Formula & Space group & System & experiment & Theory & Remark & Result \\
\hline
V2Si2O9 & P-3m1 & neutral O vacancy & - & r2SCAN & - & M_tot(with vacancy) − M_tot(pristine) 2 μB \\
NaAl(CO3)(OH)2 & Imma & - & formation enthalpy = -1963 kJ/mol, or -2.035 eV/atom (powder, 298 K, HCl solution calorimetry) & r2SCAN & - & E_form -1.97 eV atom⁻¹ \\
L21 Ni2SnTi & - & (1 1 0) facet & - & RPBE & - & chlorine adsorption energy calculated with the RPBE functional -1.86 eV; E_ads of OH (RPBE) -1.11 eV; Cl adsorption energy minus OH adsorption energy (RPBE) -0.74 eV \\
BeTe2Zn & P-4m2 & - & - & r2SCAN & - & V/N 25.5 Å3/atom \\
As4BaCsPd4 & P4/mmm & - & - & r2SCAN & - & net magnetic moment μ 0.00 μB per atom \\
AsSZr & P4/nmm & - & - & r2SCAN+rVV10 & - & net magnetic moment μ 0.00 μB per atom \\
palladium Σ = 11 (113) CSL boundary containing boron and yttrium & - & - & - & PBE & - & EGB -0.010 J m-2; GB embrittlement potency -0.072 eV per solute; excess volume per GB area ΔV/A 0.829 angstrom \\
LaO4Ta & I41/a & - & - & r2SCAN & - & E_compound − E_competing phases 18 meV atom⁻¹ \\
F3NSc2 & Pn-3m & - & - & r2SCAN & - & shear elastic modulus 75 GPa; Young's modulus of elasticity 195 GPa \\
ZnTe grown at 550 °C (anion share 0.5) with As at a doping level of 10^16.15 cm⁻³ & - & - & - & HSE (33% exact exchange) defect energies in mass action & an upper limit & log10 of the compensating charge density in cm⁻³ 12 \\
Se-doped Al36Ga12N48 under +2% strain & - & - & - & HSE (32% exact exchange) & - & energy above the strain-free binary end members 15 meV per cation \\
Li2O6SiTe & P-1 & - & - & PBE & - & calculated density 4.26 g/cm³; E_compound − E_competing phases 69 meV atom⁻¹; E_coh per atom 4.73 eV atom⁻¹ \\